DFT results

ordered InTe₀.₂₅S₀.₂₅Se₀.₅ (Cm) by HSE06+D3(BJ) => calculated bandgap energy 0.94 eV
ordered AlTe₀.₂₅S₀.₂₅Se₀.₅ (P3m1) by PBE+D3(BJ) => calculated bandgap energy 0.61 eV
KAgSiO<sub>3</sub> (C2/c, no. 15) by r²SCAN => calculated bandgap energy 2.06 eV
HfTiO4 (C2/m), (100) surface, 10.3 Å film by PBE => calculated bandgap energy 2.36 eV; vs experiment: HfTiO4 (orthorhombic, Pbcn): optical gap = 3.42 eV (nanostructure, nanocrystalline sputtered film, allowed indirect transition, optical transmission)
ZnGeBr<sub>6</sub> (R3, no. 146) by optB86b-vdW => calculated bandgap energy 1.29 eV
NiFe(10-10) surface (R-3m, no. 166), film thickness 3.6 Å by PBEsol => calculated bandgap energy 0.00 eV
CoAl (cobalt aluminide) (R-3m, no. 166) by rev-vdW-DF2 => calculated bandgap energy 0.00 eV; vs experiment: CoAl (Pm-3m): band gap = 0 eV (metallic, no gap)
NbWS2Se2 (Pm) by rev-vdW-DF2 => calculated bandgap energy 0.00 eV
LiYS<sub>2</sub>(11-20) surface (R-3m, no. 166), film thickness 5.8 Å by HSE06@PBE => calculated bandgap energy 2.44 eV
SrH<sub>2</sub> (strontium hydride) (Fm-3m, no. 225) by PBE0@PBE => calculated bandgap energy 2.53 eV
GeSc2Te4 (I-4m2) by AM05 => calculated bandgap energy 0.19 eV
ordered NiGe<sub>0.5</sub>Si<sub>0.5</sub>(100) surface (Pmn2<sub>1</sub>, no. 31), film thickness 5.1 Å by LDA => calculated bandgap energy 0.00 eV
SiO<sub>2</sub> (silica), thin film exposing the (110) face, approximately 9 Å thick by PBEsol => calculated bandgap energy 3.53 eV
Zr<sub>2</sub>InC MAX phase(11-20) surface, film thickness 6.7 Å by LDA => calculated bandgap energy 0.00 eV
Ba2YTaO6 (Fm-3m), (110) surface, 9.0 Å film by HSE06@PBE => calculated bandgap energy 3.74 eV; vs experiment: bulk Ba2YTaO6 (Fm-3m): band gap = 4.6 eV (powder, diffuse reflectance)
CoNiGeSi(001) surface (P2<sub>1</sub>/m, no. 11), film thickness 17.5 Å by r²SCAN => calculated bandgap energy 0.00 eV